Computed values

crystal; space group; system; experiment; method; remark; result
HfTa; Pm-3m; -; -; LDA (VWN); -; near-Fermi-level density of states (DOS, window half-width ≈ 0.4 eV) 1.692 states/eV per atom
tetragonal ordered Mg2.5Zn0.5Ag2; No. 123; -; -; r2SCAN meta-GGA; doubtful; near-Fermi-level density of states (DOS, window half-width ≈ 0.4 eV) 0.256 states/eV per atom
rhombohedral intermetallic BaMgZn2; No. 166; Ag dopant on a Mg site, 25% Ag substitution; -; r2SCAN+SOC; -; near-Fermi-level density of states (DOS, window half-width ≈ 0.4 eV) 0.634 states/eV per atom
TaNbC2; P-3m1; -; -; TPSS; doubtful; near-Fermi-level density of states (DOS, window half-width ≈ 0.4 eV) 0.392 states/eV per atom
trigonal intermetallic Ni6AuAg3In2; No. 156; neutral Au-on-In antisite defect (13-fold site), calculated in a cell of 36 atoms; -; HSE06 hybrid DFT; -; near-Fermi-level density of states (DOS, window half-width ≈ 0.4 eV) 0.497 states/eV per atom
monoclinic ordered Hf1.5Zr0.5V2C3N; No. 6; -; -; HISS+SOC; -; near-Fermi-level density of states (DOS, window half-width ≈ 0.4 eV) 0.251 states/eV per atom
Ti2Pt2Cu2InAl; P-4m2; Nb substituting for Ti (14-fold site), 1 in 8; -; DFT-LDA; -; near-Fermi-level density of states (DOS, window half-width ≈ 0.4 eV) 0.406 states/eV per atom
tantalum sulfide TaS2; -; As dopant on a S site in a sheet, 12.5% As substitution; -; r2SCAN meta-GGA; doubtful: the cells may differ in a second way, such as a distortion that only some of them made, so their differences needn't come from the stated change; near-Fermi-level density of states (DOS, window half-width ≈ 0.4 eV) 0.576 states/eV per atom
Ca2AgGa3Ge4; C222; Li substituting for Ga (4-fold site), 1 in 9; -; GGA-PBEsol; -; near-Fermi-level density of states (DOS, window half-width ≈ 0.4 eV) 0.303 states/eV per atom
cubic palladium copper antimonide PdCu4Sb; No. 216; -; -; HSE06 hybrid DFT; -; near-Fermi-level density of states (DOS, window half-width ≈ 0.4 eV) 0.339 states/eV per atom
monoclinic intermetallic Ba2SrPd9; No. 12; neutral missing Pd atom (site 1 of 3), calculated in a cell of 36 atoms; -; r2SCAN meta-GGA; -; near-Fermi-level density of states (DOS, window half-width ≈ 0.4 eV) 0.658 states/eV per atom
tetragonal barium copper indium sulfide BaCu2InS4; No. 121; -; -; GGA-PBEsol; -; near-Fermi-level density of states (DOS, window half-width ≈ 0.4 eV) 0.324 states/eV per atom
tetragonal hafnium palladium germanide Hf2PdGe2; No. 127; -; -; GGA-PBEsol; -; near-Fermi-level density of states (DOS, window half-width ≈ 0.4 eV) 0.397 states/eV per atom
trigonal VNbCSn; No. 164; Zr dopant on a vanadium site, site fraction 1/8; -; HSE06 hybrid DFT; -; near-Fermi-level density of states (DOS, window half-width ≈ 0.4 eV) 0.387 states/eV per atom
cubic intermetallic ScNi4Cu; No. 216; neutral missing Cu atom, calculated in a cell of 24 atoms; -; MS2; -; near-Fermi-level density of states (DOS, window half-width ≈ 0.4 eV) 0.839 states/eV per atom
tetragonal cobalt nickel silicide Co3NiSi8; No. 123; Fe dopant on a Co site (site 1 of 2), site fraction 1/12; -; HISS; -; near-Fermi-level density of states (DOS, window half-width ≈ 0.4 eV) 0.212 states/eV per atom
tetragonal intermetallic Sc4NiIn3; No. 123; Ga dopant on an In site (site 1 of 2), site fraction 1/12; -; r2SCAN meta-GGA; -; "near-Fermi-level density of states (DOS, window half-width ≈ 0.4 eV) 0.524 states/eV per atom; electron spin polarization in an energy window around E_F 21.04 %; maximum local spin moment 0.415 μB"
D03 Fe3Ga; No. 225; -; ordered moment 1.7 μB (for Fe); HSE06 hybrid DFT; -; "near-Fermi-level density of states (DOS, window half-width ≈ 0.4 eV) 0.421 states/eV per atom; electron spin polarization in an energy window around E_F -47.76 %; maximum local spin moment 3.218 μB"
YSc2Al; P4mm; Sn substituting for Al, 1 in 8; -; r2SCAN+rVV10; -; near-Fermi-level density of states (DOS, window half-width ≈ 0.4 eV) 1.114 states/eV per atom
Mo4AlGeC2; P-6m2; Ga substituting for Ge, 1 in 4; -; r2SCAN meta-GGA; -; near-Fermi-level density of states (DOS, window half-width ≈ 0.4 eV) 0.548 states/eV per atom
tetragonal intermetallic TaVPt14; No. 123; neutral vanadium-on-Pt antisite defect (site 5 of 5), calculated in a cell of 32 atoms; -; optPBE-vdW; -; "near-Fermi-level density of states (DOS, window half-width ≈ 0.4 eV) 0.898 states/eV per atom; electron spin polarization in an energy window around E_F 7.80 %; maximum local spin moment 0.563 μB"
triclinic ordered Ga0.7Al0.3; No. 2; Sn dopant on a Ga site (site 4 of 4), site fraction 1/28; -; DFT-LDA; doubtful: the cells may differ in a second way, such as a distortion that only some of them made, so their differences needn't come from the stated change; near-Fermi-level density of states (DOS, window half-width ≈ 0.4 eV) 0.362 states/eV per atom
tetragonal intermetallic Pt4Ag5; No. 139; -; -; r2SCAN meta-GGA; -; near-Fermi-level density of states (DOS, window half-width ≈ 0.4 eV) 0.617 states/eV per atom
cubic Ni; No. 225; Re substitutional, site fraction 1/27; -; vdW-DF-cx; -; "near-Fermi-level density of states (DOS, window half-width ≈ 0.4 eV) 1.528 states/eV per atom; electron spin polarization in an energy window around E_F -45.07 %; total magnetization of the cell 12.38 μB; maximum local spin moment 0.635 μB"
monoclinic ordered NbTe0.25Se0.75S; No. 6; -; -; rVV10; -; "near-Fermi-level density of states (DOS, window half-width ≈ 0.4 eV) 0.745 states/eV per atom; mixing enthalpy with respect to R3m NbSeS and R3m NbTeS -2.738 meV/atom"
monoclinic ruthenium gallium boride Ru2GaB; No. 11; Zn dopant on a Ga site, site fraction 1/8; -; r2SCAN meta-GGA; -; near-Fermi-level density of states (DOS, window half-width ≈ 0.4 eV) 0.380 states/eV per atom
La3Zn2Sn2; Immm; neutral Sn interstitial, 35-atom cell; -; BEEF-vdW; doubtful: a label or description may not fit the structure that was computed; near-Fermi-level density of states (DOS, window half-width ≈ 0.4 eV) 0.782 states/eV per atom
monoclinic Zr7C2N5; No. 12; -; -; OFR2; -; near-Fermi-level density of states (DOS, window half-width ≈ 0.4 eV) 0.281 states/eV per atom
Ru2Al3; I4/mmm; Pt substituting for Al (next to 6 Al and 8 Ru), 16.7% Pt; -; mBEEF; -; near-Fermi-level density of states (DOS, window half-width ≈ 0.4 eV) 0.389 states/eV per atom
hexagonal WC; No. 187; Au dopant on a W site, site fraction 1/18; -; HSE12s; -; near-Fermi-level density of states (DOS, window half-width ≈ 0.4 eV) 0.154 states/eV per atom
orthorhombic chromium zirconium tantalum carbide CrZrTaC3; No. 44; -; -; DFT-LDA; -; "near-Fermi-level density of states (DOS, window half-width ≈ 0.4 eV) 0.497 states/eV per atom; electron spin polarization in an energy window around E_F 35.78 %; maximum local spin moment 1.648 μB"
Mg5YPt; Cmcm; Cu substituting for Pt, 1 in 6; -; GGA-PBEsol; -; near-Fermi-level density of states (DOS, window half-width ≈ 0.4 eV) 0.488 states/eV per atom